Calculations on rock-salt SrSe with PBE yield a V/N of 31.2 Å3/atom. Measurements on SrSe (Fm-3m) find a volume of 30.23 Å³/atom (diffraction). With PBEsol, we obtain for YScGaN3 (space group P3m1) an electron effective mass m* of 0.35 m_e. Calculations on ordered Cd0.5Mg0.5S0.5Se0.5 (space group P3m1, No. 156) with PBEsol yield a density of 4.049 g/cm3, an average nearest-neighbor distance of 2.497 Å, a unit-cell parameter a of 4.173 Å, a unit cell dimension c of 6.737 Å and an average Mg-site bond length (4 nearest neighbors) of 2.527 Å. With HSE06@PBE, we obtain for gahnite (ZnAl2O4) a calculated energy band gap of 5.95 eV. With GW (G0W0@PBE), we obtain for rutile SnO2 (space group P42/mnm) a calculated energy band gap of 2.29 eV. As measured, it has a band gap of 3.6 eV (n-type). Calculations on cubic Li2S (uniaxially strained by -1% along [111]) with PBEsol yield a strain energy Es of 0.471 meV/atom and a uniaxial normal stress (compression negative) of -0.826 GPa. Calculations on SrZnAsF (space group P4/nmm, No. 129) with PBEsol yield a polycrystalline shear modulus in the Voigt-Reuss-Hill approximation of 33.23 GPa, an E_VRH of 84.11 GPa, a c11 of 134.2 GPa, a c12 of 23.58 GPa and a c13 of 38.18 GPa. With PET-OMat-S (machine-learned potential), we obtain for TiAgPt2 (space group P-6m2, No. 187) a lowest Γ-point phonon frequency excluding acoustic modes (imaginary reported as negative) of 49.34 cm-1.